When In2GaAl3N6 (space group P31m) is calculated with SevenNet-l3i5 (machine-learned potential), the V/N is 12.5 Å³ per atom. We ran HSE06 on Rh5Zn (space group P4/mmm) (+0.8% biaxial strain in the (001) plane) (remark: without LO-TO splitting) and found that its highest-frequency Γ mode without LO–TO splitting is 236 1/cm. We ran SevenNet-l3i5 (machine-learned potential) on LaNiAl4Ge2 (space group R-3m) (remark: without LO-TO splitting) and found that its highest-frequency Γ mode without LO–TO splitting is 282 1/cm. We ran rVV10 on TaMo3Se7Te (space group P3m1) and found that its bulk modulus B0 is 48 GPa. When MgZr2Al (space group P4/mmm) is calculated with PBEsol, the ΘD (elastic) is 371.7 K. When BeCdSe2 (space group P-4m2) is calculated with GW (G0W0@r²SCAN), the calculated E_gap is 2.75 eV. When HfIr2Ga (space group I4/mmm) is calculated with r2SCAN, the average DOS within approximately ±0.2 eV of the Fermi level is 0.206 states/eV per atom and the mean magnitude of the group velocity on the Fermi surface is 9.364 10⁵ m/s. When 1T-PtS2 (-3% biaxial strain in the (10-10) plane) is calculated with rVV10, the V/N is 18.3 Å³ per atom. As measured, unstrained PtS2 (P-3m1) has a volume of 18.26 Å³/atom (diffraction). We ran r²SCAN+D3(BJ)-ATM on pyrochlore Sc2Si2O7 (space group Fd-3m) (-3% biaxial strain in the (111) plane) and found that its strain energy Es is 28.07 meV per atom and its avg. in-plane stress (+ = tension) is -17.25 GPa. We ran HSE06 on D022 VAl3 (space group I4/mmm) (+1% biaxial strain in the (110) plane, other dimensions held) and found that its calculated E_gap is 0.00 eV. We ran LDA on Sr2CdSi (space group Amm2) and found that its average DOS within approximately ±0.2 eV of the Fermi level is 0.743 states/eV per atom and its mean magnitude of the group velocity on the Fermi surface is 2.156 10⁵ m/s. We ran PBEsol on MgZnInSn (space group P3m1) and found that its V/N is 23.7 Å³ per atom. When La3N2 (space group R-3m) is calculated with HSE06+D3(BJ) (remark: without LO-TO splitting), the highest-frequency Γ mode without LO–TO splitting is 374 1/cm. When MgHgSn2As3P (space group P1) is calculated with PET-OMat-S (machine-learned potential), the V/N is 28.3 Å³ per atom. We ran DD-RSH-CAM on BaCaAg4S4 (space group C2/m) and found that its calculated E_gap is 2.13 eV. When VTa (space group P4/nmm) (on the lattice of VW) is calculated with WC, the average DOS within approximately ±0.2 eV of the Fermi level is 1.409 states/eV per atom and the mean magnitude of the group velocity on the Fermi surface is 4.231 10⁵ m/s.